Simulation summary

1. Pt3CdO6 (Cmmm, #65): PBEsol calculated Eg 0.24 eV
2. TiMoCo (Ima2, #46): PBEsol calculated Eg 0.00 eV
3. AlBNAs (Cm, #8): optB88-vdW calculated Eg 0.00 eV
4. InS, two-dimensional structure: PBE0@PBE calculated Eg 3.10 eV
5. Sn3PtS7Se (R3m, #160), uniaxial ε_[0001] = +1%, ε⊥ = 0: PW91 calculated Eg 0.84 eV
6. Ca2In2O5 (Ima2, #46), under biaxial strain of -1% in the (001) plane: HSE06@PBE calculated Eg 2.32 eV
7. M'-YTaO4 (P2/c): HSE06@PBE calculated Eg 5.96 eV; vs experiment: optical gap = 5.1 eV (at an unstated temperature, from absorption and luminescence, on a powder)
8. cubic HgTe (F-43m, #216), shear strain of +1.5% between the [110] and [001] directions: PBE calculated Eg 0.00 eV; vs experiment: unstrained HgTe (zincblende, F-43m): band gap = 0.0 eV (298 K, zero-gap, direct)